PET-OMat-S+D3(BJ) (machine-learned potential) predicts that In2SeS in P-6m2 (-1.5% biaxial strain in the (0001) plane) has an atomic volume of 27.3 Å3/atom.
When unstrained GeSe (Pnma) is measured, the volume is 22.57 Å³/atom (diffraction). rSCAN predicts that rhombohedral GeSe in No. 160 (+2% biaxial strain in the (0001) plane) (remark: doubtful: it relaxed to a cell whose proportions differ from the given one's by over 8%) has an atomic volume of 24.0 Å3/atom.
PET-OMat-S (machine-learned potential) gives Li2AgAuPd2O4 in No. 25 (+1% biaxial strain in the (100) plane) an atomic volume of 13.1 Å3/atom.
r²SCAN predicts that CsKI2 in No. 164 has an atomic volume of 51.4 Å3/atom.
r²SCAN gives Li2SnWO6 in P4/m an atomic volume of 11.2 Å3/atom.
As measured, unstrained SnO2 (P42/mnm) has a volume of 11.92 Å³/atom (diffraction). rigid-ion Morse (force field) gives rutile SnO2 (+1.5% biaxial strain in the (001) plane) an atomic volume of 12.2 Å3/atom.
PBE predicts that GeSi2N4 in No. 160 (-1.5% uniaxial strain along [0001]) has an atomic volume of 8.9 Å3/atom.
Experimentally, MnPtSb (F-43m) has a volume of 19.81 Å³/atom (diffraction). PBE gives MnPtSb in No. 216 an atomic volume of 20.3 Å3/atom.
In experiments on ThAu2 (P6/mmm), the volume is 22.25 Å³/atom (diffraction). PBEsol gives ThAu2 in No. 191 an atomic volume of 21.9 Å3/atom.
PBEsol+U gives LaAgTi2O6 in No. 123 (+1.2% biaxial strain in the (001) plane) an atomic volume of 12.0 Å3/atom.
PET-OMat-S (machine-learned potential) predicts that HfTa2Nb2N5 in No. 166 has an atomic volume of 11.1 Å3/atom.
PBE gives H4CoO2BrCl in Cm (spins ferromagnetic) an atomic volume of 14.4 Å3/atom.
MACE-MPA-0 (machine-learned potential) predicts that Pb2TiTaO6 in No. 25 (at 1.5 GPa) has an atomic volume of 13.1 Å3/atom.
Experiment gives SrZrO3 (Pnma) a volume of 13.79 Å³/atom (diffraction). LAK predicts that SrZrO3 in No. 160 has an atomic volume of 14.6 Å3/atom.
r²SCAN predicts that Pb2Ge2SeTe3 in Pmmm has an atomic volume of 29.8 Å3/atom.
PBEsol gives Zn2SSe in No. 156 (-0.8% biaxial strain in the (0001) plane) an atomic volume of 20.6 Å3/atom.
r²SCAN predicts that BaIn2 in No. 129 has an atomic volume of 34.5 Å3/atom.
PBEsol predicts that In2PAs in No. 122 has an atomic volume of 26.8 Å3/atom.
Stillinger-Weber (force field) gives CdZnSSe in P3m1 an atomic volume of 23.7 Å3/atom.
PBE predicts that TaRe2Mo2P5 in No. 38 has an atomic volume of 14.7 Å3/atom.
PBEsol gives Ge5SiN8 in No. 82 an atomic volume of 11.0 Å3/atom.
In the lab, TeVO4 (P21/c) shows a volume of 13.41 Å³/atom (diffraction). PET-OMat-S (machine-learned potential) predicts that alpha-TeVO4 in P21/c has an atomic volume of 13.3 Å3/atom.
PBEsol gives HfTiIr4 in No. 216 an atomic volume of 16.0 Å3/atom.
SevenNet-0 (machine-learned potential) predicts that Hf2Ta5C7 in I4/mmm has an atomic volume of 11.6 Å3/atom.
As measured, Si3N4 (P63/m) has a volume of 10.39 Å³/atom (150 K, diffraction). PBEsol gives willemite-II Si3N4 an atomic volume of 9.6 Å3/atom.
PBE+D3(BJ) gives W3NbS4Te4 in No. 6 (-1.2% biaxial strain in the (010) plane) an atomic volume of 21.2 Å3/atom.
LDA predicts that MgZn2S3 in Cm (Cm order) has an atomic volume of 19.7 Å3/atom.
Experiment gives Ca3PCl3 (Pm-3m) a volume of 26.22 Å³/atom (diffraction). PET-OMat-S (machine-learned potential) gives cubic Ca3PCl3 an atomic volume of 26.6 Å3/atom.
CHGNet 0.3.0 (machine-learned potential) gives MgZnO2 in No. 166 (+2% biaxial strain in the (0001) plane) an atomic volume of 10.1 Å3/atom.
PBEsol gives ZrTi3N4 in Pm-3m (-1% uniaxial strain along [001]) an atomic volume of 10.0 Å3/atom.
SevenNet-0 (machine-learned potential) predicts that Pb2ScTaO6 in No. 123 (at 8 GPa) has an atomic volume of 13.1 Å3/atom.
MACE-MPA-0 (machine-learned potential) gives In3PAs2 in No. 21 an atomic volume of 28.6 Å3/atom.